Simulation summary

Within LDA, SnHfCa₂O₆ (C2/m, monoclinic) is found to have an electron effective mass m* of 0.53 m₀. CaMg₂BN₃ (P6₃/mmc, hexagonal) ((0001) plane strained biaxially by -1.5%, remaining dimensions unchanged) was studied in MACE-MPA-0 (machine-learned potential), where its min. optical phonon freq. at Γ (imag. as negative) equals 59.92 cm^-1. Within GGA-PBEsol, TiAg₂SeTe₂ (Cmc2₁, orthorhombic) is found to have an E_f of -0.3 eV atom⁻¹. Within r²SCAN, VB (Pnma, orthorhombic) (in the MnB lattice) (remark: without LO-TO splitting) is found to have a highest optical phonon frequency at Γ of 822 cm^-1. Within LDA (VWN), CuCd₅ (P3̄m1, trigonal) (in the Ag₅Cu lattice) is found to have a DOS near E_F (about ±0.2 eV) of 0.264 states/eV per atom. Within GGA-PBEsol, tetragonal VLaO₄ (I4₁/amd, tetragonal) is found to have a C33 of 297.2 GPa, a C44 of 34.35 GPa, a Poisson's ratio (Voigt–Reuss–Hill average) of 0.364, an aggregate compressional wave velocity V_P of 5.883 km/s, a polycrystalline transverse sound velocity of 2.720 km/s and a Debye temperature from elastic constants of 370.5 K. Within GGA-PBEsol, Al₃Cu₂ (P3̄m1, trigonal) (+1.2% [112̄0]/[0001] shear strain) is found to have a min. optical phonon freq. at Γ (imag. as negative) of 126.0 cm^-1. Zn₃MgSSe₃ (P3m1, trigonal) was studied in optB88-vdW, where its E_f equals -0.9 eV atom⁻¹. Within EAM (force field), Al₂Ta₃ (P4/mbm, tetragonal) is found to have a K_0 of 166 GPa. Pt₂VS₅Se (P3m1, trigonal) was studied in rVV10, where its min. optical phonon freq. at Γ (imag. as negative) equals 28.48 cm^-1. Within r²SCAN, NiWTi₂ (Fm3̄m, cubic) is found to have a min. optical phonon freq. at Γ (imag. as negative) of 194.3 cm^-1. Sr₂RaSe₃ (P3̄m1, trigonal) ((112̄0) biaxial strain, ε = +1%) was studied in r²SCAN, where its length of lattice vector a equals 4.589 Å, its c-axis length equals 11.35 Å, its mass density equals 5.162 g/cm³, its mean NN distance equals 3.208 Å, its smallest first-neighbour distance of selenium equals 3.175 Å and its longest Se–X distance (X = first-shell neighbor) equals 3.386 Å. Within LAK, BiSc₂As (R3̄m, rhombohedral) (remark: doubtful: it includes the strain energy of another functional's geometry) is found to have an E_f of -1.0 eV atom⁻¹. VTaMgO₂F₈ (Cm, monoclinic) was studied in BEEF-vdW, where its computed band gap E_g equals 2.1 eV. PbSr₃O₄ (Amm2, orthorhombic) ((100) biaxial strain, ε = +1.5%) was studied in GGA-PBEsol (remark: without LO-TO splitting), where its highest optical phonon frequency at Γ equals 288 cm^-1. Within vdW-DF3-opt1, Rb₄SeTe (R3̄m, rhombohedral) is found to have a C33 of 22.75 GPa, a C44 of 6.41 GPa, a Poisson's ratio (Voigt–Reuss–Hill average) of 0.327, an aggregate compressional wave velocity V_P of 2.611 km/s, a polycrystalline transverse sound velocity of 1.325 km/s and a Debye temperature from elastic constants of 124.0 K. Within EAM (force field), Ta2AlCo5 (C222) (+1.2% uniaxial strain along [100]) is found to have a volume of 13 Å3/atom. rock-salt PbSe (Fm3̄m, cubic) ((110) biaxial strain, ε = -1.2%) was studied in LDA, where its volume equals 27 Å3/atom. Experimentally, unstrained PbSe (Fm-3m) has a volume of 28.71 Å³/atom (diffraction). VB2 (R-3m) (+0.8% uniaxial strain along [0001]) was studied in vdW-DF3-opt1, where its computed band gap E_g equals 0.0 eV. Measurements on unstrained VB2 (P6/mmm) find a band gap of 0 eV (a metal, no gap). Within HSE, Al4N3P (Pm) (+1.5% biaxial strain in the (001) plane) is found to have a longest Al–X distance (X = first-shell neighbor) of 2.008 Å and a lattice strain perpendicular to the (001) planes of -0.997 %. Within GGA-PBEsol, AlZr₂Hf (I4/mmm, tetragonal) (remark: without LO-TO splitting) is found to have a highest optical phonon frequency at Γ of 260 cm^-1. AlWN3 (Ama2) was studied in PET-OMAD-S (machine-learned potential) (remark: without LO-TO splitting), where its highest optical phonon frequency at Γ equals 1157 cm^-1. InCuNiHf (F4̄3m, cubic) was studied in MS0, where its DOS near E_F (about ±0.2 eV) equals 0.397 states/eV per atom and its mean Fermi velocity ⟨v_F⟩ equals 4.723 10⁵ m/s. Within HSE06+D3(BJ), LaSBr (Pmmn) (on the lattice of DySBr) is found to have a computed band gap E_g of 3.2 eV.